Ruddlesden-Popper Ba2SnO4: theory against experiment

### Lattice constant c
| source | value | notes |
|---|---|---|
| DFT (LDA) | 13.12 Å | calculated |
| DFT-PBE | 13.4 Å | calculated |
| DFT-HSE06 | 13.26 Å | calculated |
| DFT-r2SCAN | 13.31 Å | calculated |
| DFT-PBEsol | 13.16 Å | calculated |
| experiment | 13.27 Å | - |
| experiment | 13.299 Å | neutron powder diffraction |
| experiment | 13.295 Å | K2MgF4 type |
| experiment | 13.29 Å | powder X-ray diffraction |

### Volume
| source | value | notes |
|---|---|---|
| r²SCAN+rVV10 | 16.25 Å³/atom | calculated |
| HSEsol | 15.88 Å³/atom | calculated |
| DFT-PBEsol | 16.22 Å³/atom | calculated |
| PET-MAD-S 1.6 (machine-learned potential) | 16.44 Å³/atom | calculated |
| DFT-PBE | 16.97 Å³/atom | calculated |
| r²SCAN+D3(BJ)-ATM | 16.32 Å³/atom | calculated |
| optB88-vdW | 17.24 Å³/atom | calculated |
| CHGNet 0.3.0+D3(BJ) (machine-learned potential) | 16.69 Å³/atom | calculated |
| DFT-r2SCAN | 16.47 Å³/atom | calculated |
| DFT (LDA) | 15.98 Å³/atom | calculated |
| mBEEF | 16.59 Å³/atom | calculated |
| DFT-HSE06 | 16.34 Å³/atom | calculated |
| PET-OMat-S (machine-learned potential) | 17.11 Å³/atom | calculated |
| MS1 | 16.61 Å³/atom | calculated |
| experiment | 16.17 Å³/atom | diffraction |

### Lattice constant a
| source | value | notes |
|---|---|---|
| DFT-PBEsol | 4.153 Å | calculated |
| DFT-HSE06 | 4.154 Å | calculated |
| DFT-PBE | 4.21 Å | calculated |
| DFT-r2SCAN | 4.159 Å | calculated |
| DFT (LDA) | 4.103 Å | calculated |
| experiment | 4.14 Å | K2MgF4 type |
| experiment | 4.141 Å | powder |
| experiment | 4.146 Å | powder X-ray diffraction |
| experiment | 4.143 Å | neutron powder diffraction |